[PBEsol] CuPtAl12 (space group R-3): volume = 15.5 Å³ per atom
[r2SCAN] PtCuAl (space group Imma, orthorhombic), pressurized to 10 GPa: volume = 12.7 Å³ per atom
[r2SCAN] In2GaBNP3 (space group P1, triclinic), under biaxial strain of +2% in the (010) plane: volume = 18.0 Å³ per atom
[r2SCAN] Ni2Cu4SnBi7 (space group Pm): volume = 22.3 Å³ per atom
[r2SCAN] LaPdSi2 (space group Cmcm, orthorhombic): volume = 19.7 Å³ per atom
[r2SCAN] Cs2NaSbF6 (space group Fm-3m): volume = 18.5 Å³ per atom
[PBEsol] LiZrIrSn (space group P4/nmm, tetragonal): volume = 17.3 Å³ per atom
[r2SCAN+rVV10] GeSbTe3 (space group R3m, rhombohedral), under biaxial strain of +1.5% in the (0001) plane: volume = 30.8 Å³ per atom
[PBEsol] Sr3Ir (space group P6322, hexagonal): volume = 38.6 Å³ per atom
[r2SCAN] Al4PAsSb2 (space group Cm), +3% uniaxial strain along [001]: volume = 25.7 Å³ per atom
[AM05+U] Mg2ZrTiO6 (space group P4/mmm, tetragonal): volume = 12.5 Å³ per atom
[PBEsol] Al2Pt3Cu2 (space group R3m, rhombohedral): volume = 13.9 Å³ per atom
[PBEsol] UGeO4 (space group I41/amd, tetragonal): volume = 13.5 Å³ per atom [observed: UGeO4 (I41/a): volume = 12.09 Å³/atom (diffraction)]
[r2SCAN] Ni5B2 (space group Cmmm), spins alternating (100) planes (remark: doubtful: a label or description may not fit the structure that was computed): volume = 9.1 Å³ per atom
[PET-OMAD-S (machine-learned potential)] InBiSe2 (space group Cm, monoclinic): volume = 27.3 Å³ per atom
[MACE-MPA-0 (machine-learned potential)] InGa4P5 (space group Cm): volume = 22.0 Å³ per atom
[HSE06] Ni3GeTe4 (space group I-42m, tetragonal): volume = 23.9 Å³ per atom
[HSE12s] TiNiPtCu (space group Pmmm), at 6 GPa: volume = 12.7 Å³ per atom
[r2SCAN] Nb2MnIn (space group P4/mmm, tetragonal), under biaxial strain of -0.5% in the (001) plane: volume = 16.9 Å³ per atom
[MS0] MgHfCu4 (space group F-43m): volume = 13.8 Å³ per atom
[LDA] uranium difluoride dioxide (space group R-3m, rhombohedral): volume = 14.5 Å³ per atom [observed: volume = 16.03 Å³/atom (diffraction)]
[PBEsol+D3(BJ)] β-indium(II) selenide, starting from the P63/mmc structure: volume = 28.5 Å³ per atom
[r2SCAN+SOC] V7Ir (space group Im-3m, cubic): volume = 13.2 Å³ per atom
[PBEsol+D3] Mg2SnSiN4 (space group I-4, tetragonal), under biaxial strain of -1.5% in the (001) plane: volume = 12.2 Å³ per atom